* Hf2ZrTi2N5 (Imm2): DFT-PBEsol atomic volume 10.7 A^3/atom
* InGa2P2As (P3m1): PET-OMat-S (machine-learned potential) ΔE_f -0.31 eV/atom
* ordered ZnS0.4Se0.2Te0.4 (I-4m2): Stillinger-Weber (force field) bulk modulus 86 GPa
* Mn2FeCo3Ni6 (Pmm2): MEAM (force field) atomic volume 11.3 A^3/atom
* PtCo2NiB2 (platinum cobalt nickel boride) (Cm), on the lattice of MnCo2NiB2: DFT-PBEsol magnetic moment per atom 0.06 μ_B/atom
* PtSTe (P6_3mc): DFT (r2SCAN) density of states within about 0.2 eV of the Fermi energy 0.499 states/eV per atom
* GaTe (gallium telluride), 2D slab, on the lattice of GaSe: DFT-PBEsol electron affinity 3.66 eV
* WReO6 (tungsten rhenium oxide) (P4/mmm), at 4 GPa: DFT-PBE density of states within about 0.2 eV of the Fermi energy 0.162 states/eV per atom
* HfVO4 (I-4m2), spins ferromagnetic: RPBE maximum atom-resolved spin moment 0.970 Bohr magnetons
* intermetallic Co2Pt3PdNi2 (Pmm2), -1% biaxial strain in the (100) plane: DFT-PBE magnetic moment per atom 0.85 μ_B/atom
* SnSeTe, 2D slab: DFT-PBEsol (remark: doubtful) density of states within about 0.2 eV of the Fermi energy 0.162 states/eV per atom
* ordered HgS0.5Se0.5 (P3m1), +2.4% biaxial strain in the (0001) plane, other dimensions held: PET-OMat-S (machine-learned potential) strain energy per atom 10.02 meV/atom, mean biaxial stress (tension positive) 2.188 GPa
* WZrS3Se (P3m1), +1.2% biaxial strain in the (0001) plane: PBE+D3(BJ) atomic volume 20.4 A^3/atom
* WMo6C7 (tungsten molybdenum carbide) (P-6m2), +0.8% biaxial strain in the (11-20) plane: MACE-MPA-0 (machine-learned potential) atomic volume 10.4 A^3/atom
* moissanite-6H (SiC), started as P63mc (form 2): GFN1-xTB (tight binding) Hill-averaged shear modulus G_H 135.7 GPa, polycrystalline Young's modulus (Hill) 333.2 GPa, energy per atom referenced to the P-6m2 structure -401.7 meV/atom, polycrystalline Poisson's ratio ν (Hill average) 0.228, Vickers hardness (empirical model) 20.49 GPa [lab value: shear modulus 183 GPa (α (mainly 6H), ceramic, pressureless sintered with B, residual graphite, density 3.163 g/cm3, ultrasonic wave speeds), Young's modulus 450 GPa (α (6H)), Poisson's ratio 0.16 (α (mainly 6H), ceramic, hot-pressed, Al-based sintering aid, ultrasonic wave speeds), Knoop hardness 2480 kgf/mm² (6H)]
* Ta2Nb3P5 (R-3m): PET-MAD-S 1.6 (machine-learned potential) Hill-averaged shear modulus G_H 56.35 GPa, polycrystalline Young's modulus (Hill) 150.6 GPa, elastic constant C11 225.5 GPa, elastic constant C12 110.4 GPa, elastic constant C13 124.7 GPa, elastic constant C33 211.5 GPa
* MoCoGe (molybdenum cobalt germanide) (P-62m): DFT-PBE magnetic moment per atom 0.44 μ_B/atom
* LiAg3O2 (lithium silver oxide) (Ibam), +1.5% biaxial strain in the (001) plane: DFT-PBEsol unit cell dimension a 6.009 Å, unit-cell parameter b 9.948 Å, unit-cell parameter c 5.582 Å, mass density 7.217 g/cm³, mean nearest-neighbor separation 2.068 Å, d_min(Ag–first shell) 2.108 Å [lab value: LiAg3O2 (Ibam): a = 5.974, b = 9.945, c = 5.694 Å (diffraction, on the paper's own axes); unstrained LiAg3O2 (Ibam): density 7.04 g/cm³]
* ZrW2Mo (P2/m): EAM (force field) lowest q = 0 optical phonon frequency ν_opt (minus sign if imaginary) 106.2 1/cm
* BaSrZrPbO6 (Pmmm): DFT-PBEsol electron band mass 0.31 m_e
* Ti2CdN2 (P4mm): DFT-PBE atomic volume 16.6 A^3/atom
* Zr2GeSiO8 (P3), -1.5% uniaxial strain along [11-20]: HSE06@PBE computed band gap 6.29 eV
* SrBiNO2 (I4/mcm), at 7.5 GPa: DFT-PBE atomic volume 14.9 A^3/atom
* Ge2Sb2S5 (Cm), -0.8% uniaxial strain along [001]: DFT (r2SCAN) strain energy per atom 0.264 meV/atom, stress along the uniaxial loading direction (positive for tension) -0.402 GPa